Computed values

Q: What does r2SCAN meta-GGA give for AlF₆Lu (space group P312)?
A: The volume is 12.5 Å³/atom.

Task: estimate the r2SCAN meta-GGA result for NaNpO₃ (space group Im-3).
Answer: computed band gap 0.47 eV

Q: What does PBEsol+DMFT at 600 K with a fixed double counting, paramagnetic give for layered double perovskite BaCo₂LaO₆ (double counting: fixed, kelvin: 600)?
A: The paramagnet's gap by DMFT is 0.0 eV, the mass enhancement by DMFT is 3.4, the electronic heat capacity coefficient γ by DMFT, per formula unit is 151.8 mJ/(mol K²), the paramagnet's largest lasting local moment along one axis by DMFT is 1.4 μB and the largest instantaneous local moment along one axis by DMFT is 1.93 μB.

Q: What does r2SCAN meta-GGA give for Sr3TiO5 (space group C2)?
A: The formation energy is -3.24 eV/atom.

Q: What does r²SCAN+rVV10 give for Cs2SnGeBr6 (space group Fm-3m)?
A: The volume is 35.7 Å³/atom.

Q: What does r²SCAN+U give for Ra2MnCl6 (space group Fm-3m)?
A: The density is 4.91 g/cm³ and the energy above competing phases is 33 meV/atom.

Task: estimate the HSEsol result for RbLuI4 (space group P2/c).
Answer: volume 47.6 Å³/atom

Task: estimate the DD-r²SCANH with spin-orbit coupling result for ilmenite-type O₃SbTl (space group R-3).
Answer: computed band gap 4.02 eV

Q: What does r2SCAN meta-GGA give for FeGe₅La₃ (space group C2/m)?
A: The formation energy is -0.65 eV/atom.

Q: What does r2SCAN meta-GGA give for Be₃CaGe₃Sr₂ (space group P-6m2)?
A: The shear modulus is 49.1 GPa and the Young's modulus is 115 GPa.

Task: estimate the r²SCAN+U result for BaFeGaO4 (space group P63).
Answer: largest atomic moment 3.73 μB, magnetisation 0.00 T and lead of parallel spins over the best other order -9 meV per magnetic atom

Q: What does r2SCAN meta-GGA give for Li2YbO2 (space group P-3m1)?
A: The volume is 10.5 Å³/atom.

Task: estimate the the free ion's multiplets result for Eu₂InKS₄ (space group I-42m).
Answer: free f ion's effective moment at 300 K 7.9 μB

Q: What does r²SCAN+rVV10 give for Bi₂MnS₄ (space group C2/m)?
A: The density is 6.11 g/cm³, the energy above competing phases is -2 meV/atom and the cohesive energy is 3.62 eV/atom.

Q: What does r2SCAN meta-GGA give for La₃NbSn₅ (space group P6₃/mcm)?
A: The volume is 27.9 Å³/atom.

Task: estimate the r²SCAN+rVV10 result for CsBiCl6 (space group Fm-3m).
Answer: formation energy -1.07 eV/atom

Q: What does r2SCAN meta-GGA give for GeP₂Si (space group R3m)?
A: The density is 3.04 g/cm³ and the energy above competing phases is 29 meV/atom.

Task: estimate the r²SCAN+rVV10 result for hexagonal EuH₃O₃ (remark: the magnetic order is undecided).
Answer: largest atomic moment 5.97 μB, magnetisation 1.12 T and lead of parallel spins over the best other order 0.0 meV per magnetic atom

Task: estimate the r²SCAN+U result for CsF₁₂Ni₄ (space group R3).
Answer: density 3.90 g/cm³ and energy above competing phases -17 meV/atom

Q: What does r²SCAN+rVV10 give for SrICl (space group P-62m)?
A: The density is 4.55 g/cm³, the energy above competing phases is 33 meV/atom and the cohesive energy is 4.01 eV/atom.
Measurements on SrICl (phase not stated) find a density of 4.1 g/cm³ (Eu2+-doped).

Q: What does r2SCAN meta-GGA give for GeTeY (space group P4/nmm)?
A: The net magnetic moment is 0.00 μB/atom.

Q: What does DFT (PBE) give for DyMg (space group Pm-3m)?
A: The shear modulus is 20 GPa and the Young's modulus is 51 GPa.

Task: estimate the derived from diffusion Monte Carlo on cohesion (with LDA's fixed nodes, against r²SCAN+rVV10) result for BrH₄N (space group P-43m).
Answer: lowering of the cohesive energy by diffusion Monte Carlo -0.02 eV per atom

Q: What does r2SCAN meta-GGA give for B₂IrSc (space group Pnma)?
A: The density is 9.47 g/cm³, the energy above competing phases is -26 meV/atom, the cohesive energy is 6.76 eV/atom and the states at Fermi level is 0.12 per eV per atom.

Task: estimate the HSE06 hybrid DFT result for LuBiO3 (space group Pnma).
Answer: computed band gap 3.97 eV

Task: estimate the DFT (PBE) result for Br₃Li₇O₂ (space group I4/mmm).
Answer: formation energy -1.53 eV/atom

Task: estimate the HSEsol result for CdIn₂Se₄ (space group I-42m).
Answer: volume 28.0 Å³/atom

Q: What does r2SCAN meta-GGA give for BaLaNiRuO6 (space group F-43m)?
A: The net magnetic moment is 0.50 μB/atom.

Task: estimate the HSE06 hybrid DFT result for O₆Pb₂SnTi (space group R3m).
Answer: net magnetic moment 0.00 μB/atom

Task: estimate the HSEsol result for AgCl₄Cs₂ (space group P4/mmm).
Answer: computed least direct gap 1.72 eV, density 3.27 g/cm³ and energy above competing phases 10 meV/atom

Q: What does r2SCAN meta-GGA give for CsVCl3 (space group P63/mmc)?
A: The volume is 27.7 Å³/atom.
As measured, it has a volume of 27.28 Å³/atom (diffraction).

Q: What does HSE06 hybrid DFT give for FO₃STl (space group P2₁/m)?
A: The computed least direct gap is 6.20 eV.